PET-MAD-S 1.6 (machine-learned potential) run on rhombohedral Hf5C2N3 in R-3m finished: bulk modulus = 219 GPa
r2SCAN+D3(BJ) run on trigonal ZnCd2Cl6 in P-3m1, +1.5% [11-20] uniaxial strain finished: lattice constant a = 3.721 Å, lattice constant c = 17.45 Å, density = 3.950 g/cm³, mean distance to the nearest neighbour = 2.566 Å, shortest distance from Cl to its first shell of neighbours = 2.471 Å, longest distance from Cl to its first shell of neighbours = 2.630 Å
PET-OMat-S (machine-learned potential) run on hexagonal LiYSi in P-62m finished: volume = 20.1 Å³/atom
RPBE run on gallium-I, -1.2% (001) biaxial strain finished: computed band gap = 0.00 eV; vs measured: unstrained Ga (Cmce): band gap 0 eV (a metal, no gap)
PW91 run on tungsten ditelluride, 2D sheet, uniaxial ΔL/L0 = +0.8% along the in-plane direction orthogonal to a shortest lattice vector finished: electron affinity = 3.77 eV
r2SCAN run on rhombohedral SnGe5N8 in R-3m, -2.4% (11-20) biaxial strain finished: energy relative to the unstrained cell = 22.30 meV/atom, mean in-plane stress, positive in tension = -14.01 GPa
LDA run on orthorhombic ReMoW2S8 in Pmm2, +1.5% [100] uniaxial strain finished: density of states within about 0.4 eV of the Fermi level = 0.242 states/eV per atom
MACE-MPA-0 (machine-learned potential) run on hexagonal SnCuLi in P63/mmc finished: lowest optical phonon at the zone centre (negative if imaginary) = 34.77 cm⁻¹
PBE run on trigonal lanthanum scandate in P3m1 finished: lowest optical phonon at the zone centre (negative if imaginary) = 124.5 cm⁻¹, mean electronic relative permittivity = 4.949, long-wavelength refractive index (mean over directions) = 2.225, birefringence (extraordinary less ordinary index) = -0.054; vs measured: LaScO3 (Pnma): refractive index 2.11 (film, ellipsometry at 400 nm)
SevenNet-0 (machine-learned potential) run on orthorhombic Ag2KI3 in Cmcm finished: volume = 39.9 Å³/atom
PBEsol run on CaCd in R-3m finished: computed band gap = 0.00 eV
AM05 run on orthorhombic SiGe in Pmma, -3% (010) biaxial strain finished: lowest optical phonon at the zone centre (negative if imaginary) = 87.82 cm⁻¹
PBEsol run on BaCd2Sb2 in Cmc21 finished: density = 6.605 g/cm³, mean distance to the nearest neighbour = 2.993 Å, lattice constant a = 4.561 Å, lattice constant b = 18.78 Å, lattice constant c = 7.112 Å, mean distance from the Cd site to its first shell of neighbours = 3.255 Å
r2SCAN run on orthorhombic AlTa in Cmmm finished: density = 10.40 g/cm³, mean distance to the nearest neighbour = 2.785 Å, lattice constant a = 4.052 Å, lattice constant b = 12.86 Å, lattice constant c = 3.820 Å
revPBE run on trigonal Cd5MgTe6 in P3m1 finished: volume = 37.7 Å³/atom
PBEsol run on orthorhombic AuCsTe in Pmma, -1.2% (001) biaxial strain (remark: without LO-TO splitting) finished: top optical phonon = 201 cm-1
GLLB-SC run on orthorhombic ZnCdSSe in Pmm2, -1.6% (001) biaxial strain finished: hole mass (harmonic mean over directions) = 0.322 m_e
LAK run on trigonal Ga2NP in P3m1, under 5 GPa pressure finished: density of states within about 0.2 eV of the Fermi level = 0.044 states/eV per atom
revPBE run on ReMoO6 in P4/nmm finished: density of states within about 0.4 eV of the Fermi level = 0.175 states/eV per atom
PBEsol run on orthorhombic NbZr2HfSi4 in Pmmm finished: volume = 16.9 Å³/atom
PBE run on tetragonal Rb2Cs2Cl3Br in P4mm finished: lowest optical phonon at the zone centre (negative if imaginary) = 28.25 cm⁻¹, mean electronic relative permittivity = 2.721
PBE run on monoclinic GaIn5P6 in Pm finished: mean electron mass = 0.04 m_e
PBE run on AlGa2P2As in Imm2 finished: density = 3.861 g/cm³, mean distance to the nearest neighbour = 2.397 Å, lattice constant a = 3.947 Å, lattice constant b = 11.84 Å, lattice constant c = 5.582 Å, mean distance from the Al site to its 4 nearest neighbours = 2.420 Å
PBE run on m-hafnium oxide, +1% [010] uniaxial strain finished: mean electron mass = 1.35 m_e
LDA run on CLYC (CLYC), -1.6% [001] uniaxial strain finished: energy relative to the unstrained cell = 0.920 meV/atom, uniaxial stress, positive in tension = -0.695 GPa
WC run on LiC6 in P6/mmm, +3% biaxial strain in the (0001) plane finished: volume = 9.3 Å³/atom
r2SCAN run on KTaO3 in Cmcm finished: energy of formation = -2.68 eV/atom; vs measured: KTaO3 (perovskite, Pm-3m): formation enthalpy -1408 kJ/mol (powder, calorimetry)
PBEsol run on orthorhombic TaBiSn2O6 in Amm2 finished: volume = 16.2 Å³/atom
PBE run on Sn2GeSiO8 in Cmmm (remark: without LO-TO splitting) finished: top optical phonon = 774 cm-1
optB88-vdW run on rhombohedral Na2Br3 in R-3c finished: density of states within about 0.2 eV of the Fermi level = 0.796 states/eV per atom
PBEsol run on SnZrSe4, 2D sheet finished: lattice constant a = 3.712 Å, lattice constant b = 6.670 Å, mean distance to the nearest neighbour = 2.682 Å, height between the outermost atoms = 3.196 Å
PET-OMAD-S (machine-learned potential) run on tetragonal barium titanate in P4mm, [001] axis strained by +1%, remaining dimensions unchanged finished: energy relative to the unstrained cell = 0.481 meV/atom, uniaxial stress, positive in tension = 1.167 GPa